DFT results

Within DFT-PBEsol, Hf1 Mo1 N3 Zr1 (Imm2) is found to have a volume of 11.5 Å³/atom. Bi2TeSe (P3m1) (+1.5% uniaxial strain along [11-20]) was studied in PBE+D3(BJ), where its volume equals 31.3 Å³/atom. Experiment gives BaTiO3 (Amm2) a volume of 12.87 Å³/atom (diffraction). Within DFT-PBE, barium metatitanate (Amm2) is found to have a volume of 13.6 Å³/atom. Within DFT-PBEsol, Al3 Ir1 Ni1 Rh1 (P4mm) is found to have a volume of 12.8 Å³/atom. When SnO2 (P42/mnm) is measured, the volume is 11.92 Å³/atom (diffraction). α-PbO2-type tin(IV) oxide was studied in MACE-MPA-0 (machine-learned potential), where its volume equals 12.3 Å³/atom. Within DFT-PBEsol, Ag6 Cl5 I1 (Cmmm) is found to have a volume of 21.5 Å³/atom. As measured, PbTe (Fm-3m) has a volume of 33.73 Å³/atom (diffraction). Within PET-MAD-S 1.6 (machine-learned potential), rocksalt lead monotelluride (Fm-3m) is found to have a volume of 35.1 Å³/atom. Within MACE-MPA-0 (machine-learned potential), Ga1 N2 Sc1 (Imma) is found to have a volume of 10.7 Å³/atom. Measurements on unstrained LiCl (Fm-3m) find a volume of 17.00 Å³/atom (diffraction). Within PET-OMAD-S (machine-learned potential), rock-salt LiCl (Fm-3m) (+2.4% biaxial strain in the (110) plane) is found to have a volume of 16.8 Å³/atom. Measurements on GaP (F-43m) find a volume of 20.24 Å³/atom (diffraction). hexagonal gallium monophosphide was studied in MS2, where its volume equals 20.7 Å³/atom. Within PET-OMAD-S (machine-learned potential), Cd3 Hg1 Se2 Te2 (Pm) is found to have a volume of 31.2 Å³/atom. Measurements on LiTaO3 (R3c) find a volume of 10.56 Å³/atom (diffraction). Within MACE-MPA-0 (machine-learned potential), ilmenite-type lithium metatantalate is found to have a volume of 11.6 Å³/atom. Bi3 Ge1 Sb1 Te7 (P3m1) was studied in r²SCAN+rVV10, where its volume equals 33.1 Å³/atom. Cd1 O6 Zn5 (Cm) (-1.2% (100) biaxial strain) was studied in PET-OMAD-S (machine-learned potential), where its volume equals 12.3 Å³/atom. Within revTPSS, HfMoCSi (R3m) is found to have a volume of 14.0 Å³/atom. Within DFT (r2SCAN), C3 Si5 (Cm) (-2.4% (001) biaxial strain) is found to have a volume of 12.3 Å³/atom.